DFT results

When bulk Cs2PtI6 (Fm-3m) is measured, the optical gap is 1.3 eV (powder, UV-vis-NIR with integrating sphere). HSE06@PBE predicts that a vacancy-ordered double perovskite cesium hexaiodoplatinate(111) slab (6.5 Å thick film) has a theoretical VBM–CBM gap of 1.81 eV.
HSE06@PBE gives a two-dimensional structure of monoclinic SnSSe (C2/m) (layer number N = 1) a theoretical Eg^dir of 1.782 eV.
rev-vdW-DF2 gives a sheet of W2Se3S (Cm) (1 layer) a hole effective mass mh* harmonically averaged over directions of 0.449 m0.
PBEsol gives the (100) surface of SiSn (Pmm2) (6.3 Å film, hydrogen-capped) a slab thickness between the outermost non-H nuclei of 4.306 Å and a minimum pair distance r_min (H atoms omitted) of 2.338 Å.
PET-MAD-S 1.6+D3(BJ) (machine-learned potential) predicts that a two-dimensional structure of hexagonal InTe (indium monotelluride) (P-6m2) (layer number N = 1) has a ΔHf of -0.39 eV/atom.
r²SCAN gives rhombohedral GeSb2Te4 (GST124) (R3m) an a-axis length of 4.259 Å and a unit cell dimension c of 43.23 Å.
r²SCAN+D3(BJ) gives trigonal WNb3Hf2N6 (P3m1) a density of states within about 0.4 eV of the Fermi energy of 0.306 states/eV per atom.
MACE-MPA-0 (machine-learned potential) gives a hexagonal sodium phosphide(0001) slab (P63/mmc) (13.3 Å thick film) an E_surf of 0.35 J/m2.
r²SCAN predicts that a (0001) film of Ni (about 12 Å thick, with Co for the outermost Ni) has a WF of 5.19 eV.
PBE predicts that orthorhombic FeZrHf2Sc3Te2 (Amm2) (remark: doubtful) has a net magnetization of 0.06 μB per atom.
PBEsol gives a Fe-on-W substitution (Fe_W) in vacancy-ordered double perovskite cesium hexachlorotungstate(IV) (1 out of 4) an a-axis length of 10.16 Å, a mean dopant–neighbour distance over the 6 closest atoms of 2.264 Å and a per-atom volume change ΔV/V0 of 0.892 %.
PBE gives a neutral S self-interstitial (S_i) in trigonal ordered CdS0.75Se0.25 (P3m1) (32 atoms/cell) a theoretical maximum bandgap in the neighbourhood of the Fermi energy of 0.411 eV and a theoretical highest occupied to lowest unoccupied eigenvalue gap of 0.411 eV.